| Crystal | Symmetry | Case | Theory | Remark | E_f [eV per atom] | lab value |
|---|---|---|---|---|---|---|
| L10 AgAu | P4/mmm, no. 123 | - | PBE | - | -0.07 | Ag0.5Au0.5 (alloy, Fm-3m): formation enthalpy -0.95 kcal/mol (solid solution) |
| NaLaOSe | R3m, no. 160 | - | r²SCAN | doubtful: it includes the strain energy of another functional's geometry | -2.39 | - |
| ordered Cs2Na0.5Li0.5GaCl6 | R3m, no. 160 | - | MACE-MPA-0 (machine-learned potential) | - | -1.75 | - |
| CuSnO2 | P4mm, no. 99 | sheet, 1L | PBE+D3 | doubtful: it includes the strain energy of another functional's geometry | -0.74 | - |
| Sc2Ta2GaAs | F222, no. 22 | - | PET-OMAD-S (machine-learned potential) | - | -0.57 | - |
| zirconium mononitride | P6_3/mmc, no. 194 | - | WC | doubtful: it includes the strain energy of another functional's geometry | -1.91 | ZrN (Fm-3m): formation enthalpy -365.3 kJ/mol (298 K, NIST-JANAF thermochemical tables) |
| CsCl-type LiHg | Pm-3m, no. 221 | - | PBEsol | - | -0.43 | formation enthalpy -87 kJ/mol (291 K, thermochemical data quoted from Bichowsky and Rossini) |
| ordered Na0.5K0.5Cl | R-3m, no. 166 | - | PET-OMat-S (machine-learned potential) | - | -2.01 | - |
| Cs2PbSnBr6 | P4/mmm, no. 123 | - | LDA+SOC | doubtful: it includes the strain energy of another functional's geometry | -1.47 | - |
| TiMo2ReS8 | Pmm2, no. 25 | - | r²SCAN+D3(BJ) | - | -0.99 | - |
| WMoGeSi3 | Amm2 | - | PBEsol | - | -0.41 | - |
| ordered Hf0.5Ti0.5MoS2Te2 | P3m1, no. 156 | - | LDA | doubtful: it includes the strain energy of another functional's geometry | -0.89 | - |